First-principles data

[PET-OMat-S (machine-learned potential)] InGaO3 (Cm), -0.75% [010] uniaxial strain: strain energy per atom = 0.383 meV per atom, stress along the uniaxial loading direction (positive for tension) = -1.316 GPa
[DFT-PBE] KNbO3 (P4mm), -0.8% biaxial strain in the (001) plane: cell volume per atom = 13 Å³ per atom [experiment: unstrained KNbO3 (P4mm): volume = 12.98 Å³/atom (diffraction)]
[SCAN] AlTaCSi (R3m) (remark: doubtful: it includes the strain energy of another functional's geometry): ΔHf = -0.2 eV per atom
[DFT (LDA)] rock-salt barium monotelluride, +3.6% uniaxial deformation along [001], cell otherwise fixed: strain energy per atom = 11.68 meV per atom, stress along the uniaxial loading direction (positive for tension) = 2.511 GPa
[PBE+U] Gd2Mn3Ru (Ama2): unit cell dimension a = 8.918 Å, unit-cell parameter b = 9.412 Å, lattice parameter c = 5.157 Å
[hybrid DFT (HSE06)] MgMn3Te4 (P-4m2): largest single-site spin moment (m_max) = 4.396 μB
[DFT-PBEsol] Ga4P3As (R-3m): electronic density of states near the Fermi level (within about 0.2 eV) = 0.468 states/eV per atom
[SevenNet-l3i5 (machine-learned potential)] MgCu2Zn3O6 (R3) (remark: without LO-TO splitting): highest optical phonon frequency at Γ = 491 cm-1